DFT results

Compound, Symmetry, Functional, Result, lab value
LiBeN, #14, DFT (r2SCAN), modulus of rigidity 75 GPa; modulus of elasticity 180 GPa, -
NiFe2F6, #12, r2SCAN+U, volumetric mass density 4.70 g cm⁻³, -
Cs2Al2U3O13, #166, r2SCAN+U, net magnetic moment μ 0.00 Bohr magnetons per atom, -
Cu2O(SO4), #70, DFT (r2SCAN), net magnetic moment μ 0.00 Bohr magnetons per atom, "CuS0.5O2.5 (alloy, C2/m): saturation moment per atom 0.0575 μB (along b, 1.5 K, neutron diffraction)"
AgGaI4, #112, hybrid DFT (HSE06), theoretical energy gap 2.50 eV, -
Mn3FeIr6, P4/mmm, DFT (r2SCAN), enthalpy of formation -0.29 eV atom⁻¹, -
RbFeF4, #189, r2SCAN+U, enthalpy of formation -2.82 eV atom⁻¹, -
CaBi2Te2S2, #62, rev-vdW-DF2, net magnetic moment μ 0.00 Bohr magnetons per atom, -
ThNb4C4, #87, DFT (r2SCAN), net magnetic moment μ 0.00 Bohr magnetons per atom, -
TaV6Ir, #200, DFT (r2SCAN), bulk modulus K 220 GPa, -
BaReO3, #12, DFT (r2SCAN), enthalpy of formation -2.36 eV atom⁻¹, -
ZnIn2S4, #74, hybrid DFT (HSE06), theoretical direct band gap 1.77 eV, "ZnIn2S4 (hexagonal, P63mc): band gap 2.5 eV (powder, 300 K, UV-Vis diffuse reflectance)"